DFT results

Calculations on NiAl (Amm2) (started as Pm) with PET-OMat-S (machine-learned potential) yield a V/N of 12.4 Å³ per atom. Experimentally, NiAl (Pm-3m) has a volume of 11.96 Å³/atom (diffraction).

Calculations on MoCr2Si6 (C222) with PBE yield an a of 4.505 angstrom, a length of lattice vector b of 7.755 angstrom, a c-axis lattice parameter of 6.440 angstrom, a density of 5.439 g cm⁻³ and a ⟨dNN⟩ of 2.481 angstrom.

With SevenNet-l3i5 (machine-learned potential), we obtain for Ge1 O1 Se1 (#198) a V/N of 15.1 Å³ per atom.

Calculations on Ba1 Si2 Zr1 (#38) with MACE-MPA-0 (machine-learned potential) yield an arithmetic mean of the Voigt and Reuss shear moduli of 26.95 GPa, an isotropic Young's modulus in the Voigt–Reuss–Hill (VRH) scheme of 68.21 GPa, a Poisson's ratio (Voigt–Reuss–Hill average) of 0.265, a longitudinal sound velocity vl (polycrystalline) of 4.326 km s⁻¹, a vt (polycrystal) of 2.445 km s⁻¹ and an elastic-constant Debye temperature TD of 272.5 K.